PBE+U predicts that Ba2SrCr2O7 [I4/mmm] has a largest on-site spin moment of 2.090 μ_B.
PBE0@PBE predicts that Bi5Sb3S12 [Pm] (on the lattice of Bi5Sb3Se12) has a calculated band gap of 2.56 eV.
PBE+U predicts that Fe2Ge2O7 [C2/m] has a net magnetization of 0.00 μB/atom.
PBEsol gives h-MgO (-2.4% biaxial strain in the (11-20) plane) a lowest ω_opt(Γ) (< 0 if imaginary) of 285.9 cm⁻¹, an average high-frequency dielectric constant of 3.037 and a directionally averaged long-wavelength refractive index of 1.743. As measured, unstrained MgO (Fm-3m) has an electronic permittivity of 2.95 (square of refractive index). As measured, unstrained MgO (periclase, Fm-3m) has a refractive index of 1.73 (single crystal, visible).
PET-OMAD-S (machine-learned potential) gives Li2PbIn [P4/mmm] a G_Hill of 16.35 GPa, a Hill Young's modulus E_H of 42.18 GPa, a stiffness matrix element C11 of 59.27 GPa, a stiffness matrix element C12 of 14.10 GPa, a stiffness matrix element C13 of 24.31 GPa and a stiffness matrix element C33 of 57.33 GPa.
SevenNet-l3i5 (machine-learned potential) predicts that Fe3Sb [Pm-3m] has a G_Hill of 37.21 GPa, a Hill Young's modulus E_H of 102.1 GPa, a stiffness matrix element C11 of 186.8 GPa, a stiffness matrix element C12 of 106.7 GPa, a stiffness matrix element C44 of 35.43 GPa and an isotropic Poisson ratio (VRH) of 0.372.
PBEsol predicts that Ti4Co7Si6 [Im-3m] has an average volume per atom of 12.0 A^3/atom.
PBEsol gives Al2S3 [Cc] (on the lattice of Ga2S3) (remark: doubtful) a conduction-band effective mass of 0.30 mₑ.
PBE predicts that ordered Ti0.5Zr0.5O2 [P-4m2] has a crystallographic density D_x of 5.173 g/cm3, an average nearest-neighbor distance ⟨d_NN⟩ of 1.989 Å, a lattice parameter a of 3.514 Å, a unit cell dimension c of 5.280 Å and an average of the 4 shortest interatomic distances from the Ti site of 1.960 Å. In the lab, Ti0.5Zr0.5O2 (orthorhombic, Pbcn) shows a density of 5.15 g/cm³ (theoretical density from unit cell).
BLYP gives HfOHCl [Pmm2] a D(E) averaged from about 0.2 eV below to about 0.2 eV above E_F of 0.627 states/eV per atom and a mean Fermi velocity ⟨v_F⟩ of 2.306 10⁵ m/s.
r²SCAN predicts that TiTaC2 [R-3m] (on the lattice of ScTaC2) has a D(E) averaged from about 0.2 eV below to about 0.2 eV above E_F of 0.312 states/eV per atom and a mean Fermi velocity ⟨v_F⟩ of 6.681 10⁵ m/s.
r²SCAN predicts that AlB2-type TiB2 (-3% biaxial strain in the (11-20) plane) has an average volume per atom of 8.1 A^3/atom. Measurements on unstrained TiB2 (P6/mmm) find a volume of 8.55 Å³/atom (diffraction).
HSE06@PBE predicts that Zn6SSe3Te2 [P3m1] (at 3 GPa) has a calculated band gap of 1.25 eV.
revPBE gives ZrS [P4/nmm] (-2.25% biaxial strain in the (001) plane) a D(E) averaged from about 0.2 eV below to about 0.2 eV above E_F of 0.728 states/eV per atom and a mean in-plane stress σ_∥ (positive = tensile) of -4.553 GPa.
LDA gives NiTe [R-3m] a D(E) averaged from about 0.2 eV below to about 0.2 eV above E_F of 0.585 states/eV per atom and a mean Fermi velocity ⟨v_F⟩ of 5.861 10⁵ m/s.
PBEsol predicts that orthorhombic MgGeN2 [Pna21] (+0.75% uniaxial strain along [001]) has a calculated minimum direct band gap of 2.775 eV. When MgGeN2 (Pna21) is measured, the band gap is 4.28 eV (film, optical transmittance).
PBE predicts that PbSiC2 [P63mc] has a ΔH_f of 0.85 eV/atom.
SevenNet-0 (machine-learned potential) predicts that MgHg7O8 [P3m1] (remark: without LO-TO splitting) has an ω_max(Γ) of 509 cm⁻¹.
PBEsol predicts that HfNb3N4 [Pm-3m] has a K_0 of 324 GPa.
revPBE gives AuAgIn [P63/mmc] (on the lattice of AuNiIn) a D(E) averaged from about 0.2 eV below to about 0.2 eV above E_F of 0.156 states/eV per atom.
PET-OMAD-S (machine-learned potential) predicts that In6PN5 [P31m] has an average volume per atom of 16.9 A^3/atom.
PBEsol predicts that HgZn2O3 [R3] has an average volume per atom of 13.5 A^3/atom.
LDA gives a two-dimensional crystal of ZrSe2 (on the lattice of ZrS2) a work function Φ of 5.49 eV.
B3LYP predicts that HfSnSSe3 [P3m1] has a calculated band gap of 1.38 eV.